LDA run on Al6CuAg (Fm-3m) (remark: doubtful) finished: density of states within about 0.2 eV of the Fermi level = 0.404 states/eV per atom
HSE06 run on MnScRbCl6 (P312) finished: calculated band gap = 4.68 eV
PBEsol run on chalcopyrite zinc germanium arsenide (I-42d) (remark: without LO-TO splitting) finished: highest zone-center phonon frequency = 268 cm-1; vs experiment: highest zone-centre phonon 276 cm⁻¹ (room-temperature micro-Raman)
HSE06 run on SnPb2CdTe4 (P2/m), on the lattice of MgPb2SnTe4 finished: calculated band gap = 0.00 eV
Stillinger-Weber (force field) run on CdZn5S4Se2 (P3m1) finished: volume = 21.6 Å³/atom
HSE06 run on AgCuSi2N2O2 (Pm) finished: formation energy = -1.30 eV/atom
HSE06 run on Pt2PdSb2 (R-3m), +2% uniaxial strain along [1-100] finished: calculated band gap = 0.00 eV
vdW-DF-cx run on Al2CuIrAg2 (F222), on the lattice of Ru2IrCuAl2 finished: density of states within about 0.2 eV of the Fermi level = 0.306 states/eV per atom